Simulation summary

According to DFT (r2SCAN), YMn₂GeN [Cmcm] has a log moment slope with log volume of 1.06 and a hydrostatic bulk modulus of 101 GPa. At the DFT (r2SCAN) level, Y<sub>2</sub>CoAgC [P4/mmm, #123] shows a log moment slope with log volume of 3.29 and a hydrostatic bulk modulus of 104 GPa. At the DFT (r2SCAN) level, LaCo<sub>2</sub>Si [R-3m, #166] shows a log moment slope with log volume of 0.95 and a hydrostatic bulk modulus of 94.0 GPa. At the DFT (r2SCAN) level, Sr<sub>2</sub>PdAgN [P4/mmm, #123] shows a log moment slope with log volume of 1.28 and a hydrostatic bulk modulus of 59.9 GPa. At the DFT (r2SCAN) level, Ti<sub>3</sub>Co<sub>2</sub>Pt [P4/mmm, #123] shows a log moment slope with log volume of 1.35 and a hydrostatic bulk modulus of 174 GPa. According to r²SCAN+rVV10, EuBi<sub>2</sub> [I4<sub>1</sub>/amd, #141] has a log moment slope with log volume of 0.04 and a hydrostatic bulk modulus of 43.4 GPa. According to DFT (r2SCAN), TiCoPt<sub>6</sub> [P4/mmm, #123] has a log moment slope with log volume of 0.52 and a hydrostatic bulk modulus of 250 GPa. At the DFT (r2SCAN) level, Ti6Rh5Pd [Immm] shows a log moment slope with log volume of 1.94 and a hydrostatic bulk modulus of 197 GPa. According to DFT (r2SCAN), hexagonal perovskite Ba<sub>3</sub>YbRu<sub>2</sub>O<sub>9</sub> has a log moment slope with log volume of 0.20 and a hydrostatic bulk modulus of 125 GPa. According to r²SCAN+rVV10, TaNb2Se4S2 [Cm] has a log moment slope with log volume of 0.59 and a hydrostatic bulk modulus of 37.1 GPa. According to DFT (r2SCAN), GdRu2B2 [Fddd] has a log moment slope with log volume of 0.08 and a hydrostatic bulk modulus of 188 GPa. At the r²SCAN+U level, BiFeO<sub>3</sub> [C2/c, #15] shows a log moment slope with log volume of 0.11 and a hydrostatic bulk modulus of 116 GPa. When BiFeO3 (R3c) is measured, the bulk modulus is 100 GPa (powder, synchrotron XRD in a diamond anvil cell at room temperature). At the DFT (r2SCAN) level, FeNi<sub>2</sub>CuN [P4/mmm, #123] shows a log moment slope with log volume of 0.65 and a hydrostatic bulk modulus of 203 GPa. According to DFT (r2SCAN), CuGa<sub>2</sub>SeS<sub>3</sub> [P1, #1] has a log moment slope with log volume of 2.96 and a hydrostatic bulk modulus of 36.8 GPa. According to DFT (r2SCAN), Sr<sub>8</sub>Ga<sub>2</sub>Ge [C2/m, #12] has a log moment slope with log volume of 0.58 and a hydrostatic bulk modulus of 18.9 GPa. At the DFT (r2SCAN) level, MnNi<sub>6</sub>Al [P4/mmm, #123] shows a log moment slope with log volume of 0.74 and a hydrostatic bulk modulus of 192 GPa. According to DFT (r2SCAN), VCoAl2 [P4/mmm] has a log moment slope with log volume of 8.31 and a hydrostatic bulk modulus of 159 GPa. According to DFT (r2SCAN), Ba<sub>4</sub>AlGe<sub>3</sub> [Pmm2, #25] has a log moment slope with log volume of -0.69 and a hydrostatic bulk modulus of 29.9 GPa. According to DFT (r2SCAN), ScMnAu<sub>4</sub> [P4/mmm, #123] has a log moment slope with log volume of 0.30 and a hydrostatic bulk modulus of 127 GPa. At the DFT (r2SCAN) level, ScZrCo<sub>2</sub>Al [Imm2, #44] shows a log moment slope with log volume of 3.47 and a hydrostatic bulk modulus of 128 GPa. According to DFT (r2SCAN), MnPd<sub>4</sub>Ag<sub>3</sub> [I4/mmm, #139] has a log moment slope with log volume of 0.06 and a hydrostatic bulk modulus of 137 GPa. At the DFT (r2SCAN) level, Ti<sub>5</sub>Co<sub>6</sub>Ni [Immm, #71] shows a log moment slope with log volume of 2.15 and a hydrostatic bulk modulus of 162 GPa. According to DFT (r2SCAN), Sc<sub>4</sub>Co [I4<sub>1</sub>/amd, #141] has a log moment slope with log volume of 0.55 and a hydrostatic bulk modulus of 64.0 GPa. According to DFT (r2SCAN), Fe<sub>2</sub>Ni<sub>5</sub>Pt<sub>4</sub> [C2/m, #12] has a log moment slope with log volume of 0.60 and a hydrostatic bulk modulus of 221 GPa. According to DFT (r2SCAN), NbFeRu<sub>2</sub> [P4/mmm, #123] has a log moment slope with log volume of 0.60 and a hydrostatic bulk modulus of 233 GPa. According to DFT (r2SCAN), Ba<sub>6</sub>MgIn [I4/mmm, #139] has a log moment slope with log volume of 0.14 and a hydrostatic bulk modulus of 12.0 GPa. At the DFT (r2SCAN) level, Sc<sub>5</sub>Co<sub>2</sub>Ir [I4/mcm, #140] shows a log moment slope with log volume of 4.85 and a hydrostatic bulk modulus of 97.0 GPa. According to DFT (r2SCAN), WTeS [F-43m, #216] has a log moment slope with log volume of 2.11 and a hydrostatic bulk modulus of 67.5 GPa. According to DFT (r2SCAN), NiSbS [Pmn2<sub>1</sub>, #31] has a log moment slope with log volume of 4.72 and a hydrostatic bulk modulus of 94.9 GPa. According to DFT (r2SCAN), Ba<sub>2</sub>AlSi [Amm2, #38] has a log moment slope with log volume of -0.16 and a hydrostatic bulk modulus of 27.9 GPa. At the DFT (r2SCAN) level, Sc<sub>5</sub>Ga<sub>2</sub>Bi<sub>2</sub> [Cmce, #64] shows a log moment slope with log volume of -0.06 and a hydrostatic bulk modulus of 72.2 GPa. At the DFT (r2SCAN) level, YFe2Al2C [P4/mmm] shows a log moment slope with log volume of 1.68 and a hydrostatic bulk modulus of 124 GPa.